Q: What does DFT (r2SCAN) give for orthorhombic ZrAg2SrS4 in Cmm2?
A: The volume is 22 Å³ per atom.

When ZnK4P2 (R-3m) is measured, the volume is 34.53 Å³/atom (diffraction).
Task: estimate the SevenNet-l3i5 (machine-learned potential) result for rhombohedral ZnK4P2 in R-3m.
Answer: volume 35 Å³ per atom

Q: What does DFT-PBE give for K2CuAs in Cmcm?
A: The volume is 29 Å³ per atom.

Task: estimate the DFT-PBE result for orthorhombic Mo2HfZrSi4 in Pmm2.
Answer: volume 17 Å³ per atom

Task: estimate the MACE-MPA-0 (machine-learned potential) result for trigonal Mn2CdTe3 in P3m1 (under uniaxial strain of -2% in the [0001] direction).
Answer: volume 26 Å³ per atom

Q: What does PBE+D3(BJ) give for 3R-MoSSe in R3m?
A: The volume is 18 Å³ per atom.

Q: What does rev-vdW-DF2 give for monoclinic Ru2Cu3AgS6 in C2/m?
A: The volume is 19 Å³ per atom.

Task: estimate the PET-OMat-S (machine-learned potential) result for orthorhombic NiBaSTe in Pmm2 (under 2 GPa).
Answer: volume 25 Å³ per atom

Experimentally, Zr2CS (P63/mmc) at ambient pressure has a volume of 15.12 Å³/atom (diffraction).
Task: estimate the MACE-MPA-0 (machine-learned potential) result for Zr2CS MAX phase in P63/mmc (at 5 GPa).
Answer: volume 15 Å³ per atom

Task: estimate the DFT (r2SCAN) result for cubic GaTlMg2 in F-43m.
Answer: volume 23 Å³ per atom

In the lab, YTaO4 (P2/c) at ambient pressure shows a volume of 12.25 Å³/atom (diffraction).
Q: What does PET-OMAD-S (machine-learned potential) give for YTaO4 in P-4m2 (at 3 GPa)?
A: The volume is 11 Å³ per atom.

Task: estimate the CHGNet 0.3.0+D3(BJ) (machine-learned potential) result for monoclinic In4S5Se in C2 (under 1 GPa) (remark: doubtful: it relaxed to a cell whose proportions differ from the given one's by over 8%).
Answer: volume 22 Å³ per atom

Q: What does MACE-MPA-0 (machine-learned potential) give for VO2Br in P4/mmm?
A: The volume is 18 Å³ per atom.

Q: What does Tersoff (force field) give for zincblende SiGe in F-43m (under uniaxial strain of +1% in the [111] direction)?
A: The volume is 21 Å³ per atom.

Task: estimate the PET-OMat-S (machine-learned potential) result for tetragonal YInCs2BrCl5 in I4mm.
Answer: volume 39 Å³ per atom

In the lab, unstrained NaF (Fm-3m) shows a volume of 12.49 Å³/atom (341 K, diffraction).
Task: estimate the DFT-PBEsol result for villiaumite (sodium fluoride) (ε_biax = -0.75% in the (111) plane).
Answer: volume 12 Å³ per atom

Q: What does PET-OMAD-S (machine-learned potential) give for rhombohedral ZrAl2BaO6 in R32?
A: The volume is 11 Å³ per atom.

Experimentally, unstrained PtTe2 (P-3m1) has a volume of 24.43 Å³/atom (diffraction).
Task: estimate the rev-vdW-DF2 result for 1T-platinum ditelluride (under uniaxial strain of +2% in the [0001] direction).
Answer: volume 25 Å³ per atom

Task: estimate the DFT (LDA) result for TiSSe in R3m.
Answer: volume 19 Å³ per atom

Task: estimate the PBE+D3(BJ) result for trigonal MoVTi2S8 in P3m1.
Answer: volume 18 Å³ per atom

Experiment gives InSc3B (Pm-3m) a volume of 18.96 Å³/atom (diffraction).
Task: estimate the DFT (r2SCAN) result for antiperovskite InSc3B.
Answer: volume 21 Å³ per atom

Q: What does optB88-vdW give for monoclinic NiPt2Co in Cm?
A: The volume is 14 Å³ per atom.

Q: What does DFT-PBEsol give for ScTaNb2Mn2 in Imm2 (at 10 GPa)?
A: The volume is 15 Å³ per atom.

Q: What does DFT (LDA) give for orthorhombic TaWSi4 in Pmma?
A: The volume is 14 Å³ per atom.

Q: What does PET-OMAD-S (machine-learned potential) give for monoclinic Nb2Ti5N7 in C2/m?
A: The volume is 10 Å³ per atom.

Measurements on Pd (Fm-3m) at ambient pressure find a volume of 14.75 Å³/atom (diffraction).
Q: What does DFT-PBEsol give for palladium (Pd) (under 3 GPa)?
A: The volume is 14 Å³ per atom.

Task: estimate the AM05 result for monoclinic AlFeBi2O6 in C2/m (under 8 GPa).
Answer: volume 11 Å³ per atom

Q: What does DFT-PBEsol give for IrAl3 in R-3m?
A: The volume is 15 Å³ per atom.

Task: estimate the DFT-PBEsol result for trigonal Zn2Cd3MgTe6 in P3m1 (ε_biax = -2% in the (0001) plane).
Answer: volume 31 Å³ per atom

Measurements on unstrained FePO4 (P3121) find a volume of 13.62 Å³/atom (173 K, diffraction).
Task: estimate the PET-OMat-S (machine-learned potential) result for α-quartz-type FePO4 in P3121 (-1.5% biaxial strain in the (11-20) plane) (remark: not the ground state).
Answer: volume 15 Å³ per atom

Q: What does DFT-PBEsol give for PbSn2Se3 in P-3m1 (-3% uniaxial strain along [0001])?
A: The volume is 27 Å³ per atom.

Task: estimate the PBE+D3(BJ) result for rhombohedral CdHgSTe in R3m (under 2 GPa).
Answer: volume 29 Å³ per atom